DFT results

| Formula | Symmetry | Case | Theory | Remark | Result | observed |
|---|---|---|---|---|---|---|
| Ni3Fe | - | (111) film, about 10 Å thick, with Pd for the outermost Ni | revPBE | - | N(E) within ~0.2 eV of E$_{F}$ 0.759 states/eV per atom; largest single-site spin moment (m$_{max}$) 3.147 μ_B | - |
| ordered Sc$_{0.5}$Al$_{0.5}$N(100) | C2/m | t$_{film}$ = 19.7 Å | GGA-PBE | - | γ$_{surf}$ 1.04 J/m2 | - |
| Ti$_{2}$CrN$_{3}$(010) | Immm | t$_{film}$ = 6.3 Å | PW91 | - | N(E) within ~0.2 eV of E$_{F}$ 0.356 states/eV per atom; spin polarization P close to the Fermi level 10.27 %; largest single-site spin moment (m$_{max}$) 2.794 μ_B | - |
| Cu3Al | Pmmn | (100) surface, 4.2 Å film | GGA-PBE | - | avg. NN distance r$_{NN}$ 2.608 Å; separation of the film's two opposite outermost atomic planes 2.173 Å; shortest interatomic contact 2.607 Å | - |
| CoCO$_{3}$ | R$\bar{3}$c | - | PET-OMat-S (machine-learned potential) | not the ground state | mean atomic volume 9.7 Å^3/atom | volume = 9.37 Å³/atom (diffraction) |
| ordered Zn$_{0.5}$Cd$_{0.5}$Te | R3m | - | GGA-PBE | - | lattice parameter a 4.519 Å; c lattice constant 22.27 Å | - |
| FeB-type TiB(001) | - | t$_{film}$ = 6.7 Å | PET-OMat-S (machine-learned potential) | - | γ$_{surf}$ 2.93 J/m2 | - |
| BeZnSe$_{2}$ | P3m1 | - | GLLB-SC | - | computed max. energy gap near E$_{F}$ 3.625 eV; computed E$_{LUMO}$ − E$_{HOMO}$ 3.625 eV | - |
| NbW$_{3}$Se$_{4}$Te$_{4}$ | Pm | - | LDA | doubtful: it includes the strain energy of another functional's geometry | formation enthalpy -0.37 eV atom⁻¹ | - |
| ordered Cd$_{0.5}$Hg$_{0.5}$I$_{2}$ | P$\bar{4}$m2 | Te$_{\mathrm{I}}$ (next to 2 Cd), 12.5% Te doping | PBE+D3(BJ) | doubtful | net magnetic moment of the simulation cell (spin only) 1 μ_B; largest single-site spin moment (m$_{max}$) 0.375 μ_B | - |
| ordered In$_{0.5}$Ga$_{0.5}$Se$_{0.5}$Te$_{0.5}$ | P3m1 | free-standing 2D crystal, thickness of 3 layers | HSE06@PBE | doubtful | ionisation energy 5.26 eV | - |
| ordered W$_{0.5}$Mo$_{0.5}$B$_{2}$ | R3m | N$_{\mathrm{B}}$ (site 2 of 4), substituted fraction x = 1/16 | LDA | - | lattice parameter a 2.953 Å; c lattice constant 21.10 Å; ⟨d$_{NN}$⟩ (dopant site, 3-fold coordination) 1.664 Å; per-atom volume change ΔV/V$_{0}$ -0.325 % | - |
| ScCdSn | P$\bar{6}$2m | - | GGA-PBEsol | - | mean atomic volume 22.4 Å^3/atom | - |
| Zn2SSe | P3m1 | neutral S-on-Se antisite (site 2 of 2), 32-atom cell, from the pure elements | MACE-MPA-0+D3(BJ) (machine-learned potential) | - | E$_{f}$ -0.37 eV | - |
| Pt$_{2}$ZnAg | P4/mmm | - | GGA-PBEsol | - | lattice parameter a 3.955 Å; c lattice constant 3.820 Å | - |
| beta-Ga$_{2}$O$_{3}$ | C2/m | F$_{\mathrm{O}}$ (site 3 of 3), substituted fraction x = 1/18 | SevenNet-l3i5 (machine-learned potential) | - | energy of substitution 0.21 eV | - |
| Hf3CN2 | P2/m | - | GGA-PBEsol | - | N(E) within ~0.4 eV of E$_{F}$ 0.247 states/eV per atom | - |
| luzonite Al$_{0.25}$Ga$_{0.75}$As | P$\bar{4}$3m | - | GGA-PBE | - | formation enthalpy -0.38 eV atom⁻¹ | - |
| AlAs | - | (11$\bar{2}$0) thin film, ≈9 Å thick, As → P substitution at the outermost As sites | GGA-PBE | - | work function Φ 5.17 eV | - |
| ordered Hf$_{0.8}$Zr$_{0.2}$C(100) | C2/m | t$_{film}$ = 18.9 Å | r²SCAN | - | N(E) within ~0.2 eV of E$_{F}$ 0.296 states/eV per atom | - |
| ordered Ga$_{0.8}$Al$_{0.2}$P$_{0.4}$As$_{0.6}$(11$\bar{2}$0) | R3m | t$_{film}$ = 3.9 Å | GGA-PBE | - | ionisation energy 5.31 eV | - |
| ZnSiO$_{3}$ | Imm2 | N$_{\mathrm{O}}$ (site 4 of 4), 8.33% N doping | PBEsol0 | doubtful | computed max. energy gap near E$_{F}$ 2.892 eV | - |
| ordered Si$_{0.5}$Ge$_{0.5}$ | P6$_{3}$mc | Sb$_{\mathrm{Si}}$ (site 2 of 2), substituted fraction x = 1/16 | GGA-PBEsol | - | computed E$_{LUMO}$ − E$_{HOMO}$ 0.000 eV | - |
| Si3Ge3N8 | Pm | - | PET-OMat-S (machine-learned potential) | - | mean atomic volume 11.6 Å^3/atom | - |